* Mn3O2(TeO3)2 (C2, #5): r2SCAN+U+rVV10 volume 13.5 A^3/atom
* TaNb3Ir5Ga (P2/m, #10): DFT-LDA volume 15.0 A^3/atom
* alpha-HfMo2O8: r2SCAN+rVV10 volume 15.2 A^3/atom
* Gd16AgCu15O48 (C2/m, #12): hybrid DFT (HSE06) volume 11.0 A^3/atom
* tetragonal KNbO3: r2SCAN+rVV10 volume 12.8 A^3/atom [lab value: volume = 12.98 Å³/atom (diffraction)]
* Na2Hf(BO3)2 (R-3): r2SCAN+rVV10 volume 10.9 A^3/atom
* TaSe3 (P21/m, #11): r2SCAN+rVV10 volume 21.3 A^3/atom
* NaCrTiO4 (Pmc21, #26): DFT (r2SCAN) volume 10.1 A^3/atom
* K2B4N5H (P21/c, #14): DFT (r2SCAN) volume 13.6 A^3/atom
* ordered Sn0.75Ge0.25O2 (P2, #3): DFT (r2SCAN) volume 11.2 A^3/atom
* Tl8RuP7O16F16 (Amm2, #38): r2SCAN+rVV10 volume 16.6 A^3/atom
* Zn3BeAlAsS4 (C2): DFT (r2SCAN) volume 19.1 A^3/atom